First-principles data

## Y5Pb3 (P63/mcm)
HSEsol results
net magnetic moment: 0.0 μB per atom

## LiZnPO4 (Cc)
r2SCAN+D4 results
formation energy: -2.4 eV per atom

## CaF2 (Fm-3m)
MS2 results
elastic constant C33: 166 GPa
elastic constant C44: 34.3 GPa
elastic constant C66: 34.3 GPa
experiment: C44 = 33.7 GPa (cubic, single crystal), C66 = 33.8 GPa (fluorite, single crystal)

## catangasite (Ca3Ga3TaSi2O14)
HSE06+D3 results
bulk modulus: 116 GPa

## Ti4O7 (P-1)
DFT (r2SCAN) results
formation energy: -3.3 eV per atom
experiment: formation enthalpy = -3389.6 kJ/mol (298 K)

## bixbyite Lu2O3
hybrid DFT (HSE06) results
formation energy: -3.7 eV per atom
experiment: formation enthalpy = -1878.2 kJ/mol (cubic, 298 K)

## spinel CdFe2O4
B3LYP results
calculated band gap: 3.3 eV
experiment: band gap = 2.3 eV (n-type)

## rock salt KI
B3LYP results
highest phonon at Γ with LO-TO splitting: 125 cm⁻¹
LO phonon at Γ: 125 cm⁻¹
experiment: zone-centre LO phonon = 138 cm⁻¹ (derived from TO frequency and measured dielectric constants, Lyddane-Sachs-Teller relation)

## Magnéli phase W18O49
PET-OMATPES (a learned potential that was trained on r2SCAN), at its own relaxed structure and not DFT's results
volume: 13 Å³ per atom
experiment: volume = 13.13 Å³/atom (diffraction)

## BaGd2ZnO5 (Pnma)
HSEsol results
calculated least direct gap: 4.52 eV

## cubic Laves phase LaAl2
DFT (r2SCAN) results
cohesive energy: 4.25 eV per atom

## K3Cr2P3S12 (P21/c)
r2SCAN0 results
remark: it relaxed far from the starting structure
lattice constant a: 9.889 Å
lattice constant b: 12.439 Å
lattice constant c: 19.391 Å
cell angle β: 113.74 degrees

## zircon-type DyVO4
r2SCAN+rVV10 results
elastic constant C33: 338 GPa
elastic constant C44: 50.3 GPa
elastic constant C66: 17.1 GPa
experiment: C66 = 15 GPa

## LiV3O8 (P21/m)
DFT (PBE) results
highest phonon at Γ with LO-TO splitting: 1028 cm⁻¹

## α-Mg3Bi2 (P-3m1)
DFT (r2SCAN) results
formation energy: -0.3 eV per atom
experiment: formation enthalpy = -155 kJ/mol (La2O3 type (D5_2), 298 K)

## antifluorite Rb2O
MACE-MPA-0 (a learned potential that was trained on PBE), at its own relaxed structure and not DFT's results
volume: 26 Å³ per atom
experiment: volume = 25.52 Å³/atom (diffraction)

## weissbergite (TlSbS2) (P-1)
DFT (LDA) results
volume: 24 Å³ per atom
experiment: volume = 26.66 Å³/atom (diffraction)

## eulytine (Bi4Si3O12)
B3LYP results
isotropic shear modulus: 50.4 GPa
isotropic Young's modulus: 114 GPa
isotropic Poisson's ratio: 0.126
elastic constant C11: 119 GPa
elastic constant C12: 16.4 GPa
elastic constant C13: 16.4 GPa

## K3B6O10Br (R3m)
hybrid DFT (HSE06) results
calculated least direct gap: 6.64 eV

## spinel ZnGa2O4 (Fd-3m)
hybrid DFT (HSE06) results
isotropic shear modulus: 88.9 GPa
isotropic Young's modulus: 232 GPa
isotropic Poisson's ratio: 0.303
elastic constant C11: 271 GPa
elastic constant C12: 159 GPa
elastic constant C13: 159 GPa
experiment: Young's modulus = 227 GPa (polycrystal)

## monazite-type EuPO4
DFT (LDA) results
elastic constant C33: 212 GPa
elastic constant C44: 57.0 GPa
elastic constant C66: 51.9 GPa

## Tl2Hg3Se4 (C2/c)
optB86b-vdW results
volume: 28 Å³ per atom
experiment: volume = 27.26 Å³/atom (293 K, diffraction)

## Mn7SiO12 (I41/acd)
revTPSS results
volume: 10 Å³ per atom
experiment: volume = 10.38 Å³/atom (diffraction)

## BaNd2Ti3O10 (P21/m)
r2SCAN0 results
remark: it relaxed far from the starting structure
formation energy: -3.6 eV per atom